Crystal; Symmetry; System; Method; Remark; Result; experimental value
W3Mo4; Fmmm; -0.8% isotropic strain within the (001) plane; PBE; -; "density of states within about 0.2 eV of the Fermi level 0.569 states/eV per atom; energy relative to the unstrained cell 3.252 meV/atom; mean in-plane stress, positive in tension -3.944 GPa"; -
Sn3V2O8; -; sheet, +2.4% biaxial strain in its plane; r²SCAN+rVV10; -; electron affinity 3.55 eV; -
In2TeSe; Cm; -3.6% biaxial strain in the (001) plane, other dimensions held; PBE+D3(BJ); doubtful; "hole mass (harmonic mean over directions) 0.249 m_e; energy relative to the unstrained cell 21.20 meV/atom"; -
LaNiIn2; Cmmm; -; MACE-MPA-0 (machine-learned potential); -; volume 24.2 Å³ per atom; -
BaCaHg2O4; P4/mmm; -; MACE-MPA-0 (machine-learned potential); -; "elastic constant C11 186.7 GPa; elastic constant C12 137.9 GPa; elastic constant C13 16.44 GPa; elastic constant C33 118.0 GPa; elastic constant C44 -11.81 GPa"; -
Cr2VWMn4; R-3m; -; r2SCAN; doubtful: it includes the strain energy of another functional's geometry; formation energy 0.27 eV per atom; -
Ba2RuSnO6; P4/mmm; -; PBEsol; -; formation energy -2.08 eV per atom; -
WSnS4; P-3m1; -; PBE+D3(BJ); -; "elastic constant C11 189.1 GPa; elastic constant C12 56.76 GPa; elastic constant C13 8.16 GPa; elastic constant C33 49.22 GPa; elastic constant C44 -0.04 GPa"; -
PtGe3SSe3; R3m; -; PBEsol; -; density of states within about 0.2 eV of the Fermi level 0.645 states/eV per atom; -
lanthanum oxyselenide (La2O2Se); P-3m1; -1% isotropic strain within the (0001) plane; PET-OMat-S (machine-learned potential); -; "energy relative to the unstrained cell 2.178 meV/atom; mean in-plane stress, positive in tension -1.662 GPa"; -
W2MoSnS8; P-6m2; -; optB88-vdW; doubtful: it includes the strain energy of another functional's geometry; formation energy -0.74 eV per atom; -
GaAl5N3P3; Cm; +0.5% isotropic strain within the (001) plane; MACE-MPA-0 (machine-learned potential); -; "energy relative to the unstrained cell 0.351 meV/atom; mean in-plane stress, positive in tension 0.742 GPa"; -
CaMg2Bi2; P-3m1; -; LDA (VWN); -; electron effective mass 0.03 electron masses; -
ordered AlP0.25As0.5Sb0.25; Pmm2; uniaxial strain ∥ [100]: +2.4%; PBE+D4; -; theoretical band gap 0.82 eV; -
ZrSi2O6; C2; -; HSE06@PBE; -; theoretical band gap 6.99 eV; -
rutile HfO2; P42/mnm; -; PBEsol; -; volume 12.5 Å³ per atom; HfO2 (P21/c): volume = 11.53 Å³/atom (diffraction)
willemite-II trisilicon tetranitride; -; +2.25% [001]/[110] shear strain; PBE; -; "lowest optical phonon at the zone centre (negative if imaginary) 275.5 cm⁻¹; mean electronic relative permittivity 4.697; long-wavelength refractive index (mean over directions) 2.167"; unstrained Si3N4 (amorphous): electronic permittivity = 4.2, refractive index = 1.99 (293 K)
SnCdSSe; -; sheet, biaxial in-plane strain ε = -1.6%; HSE06; doubtful; ionization energy 4.05 eV; -
ordered Sn0.5Si0.5C; P6_3mc; -; PET-OMat-S (machine-learned potential); -; formation energy 0.41 eV per atom; -
AgLiTa2O6; Cmmm; at 6 GPa; GW (G0W0 from PBE); -; theoretical band gap 2.80 eV; -
Hf3NbO8; P-4m2; at 6 GPa; PET-OMat-S (machine-learned potential); -; volume 10.8 Å³ per atom; -
Ti2InC MAX phase; -; -; PBEsol; -; density of states within about 0.2 eV of the Fermi level 0.305 states/eV per atom; -
Nb4AlTe8; F-43m; -1.5% biaxial strain in the (111) plane; PET-OMAD-S (machine-learned potential); -; "energy relative to the unstrained cell 3.683 meV/atom; mean in-plane stress, positive in tension -1.575 GPa"; -
eta2-AlCu; C2/m; -; PBE; -; shortest distance from Cu to another atom 2.413 Å; -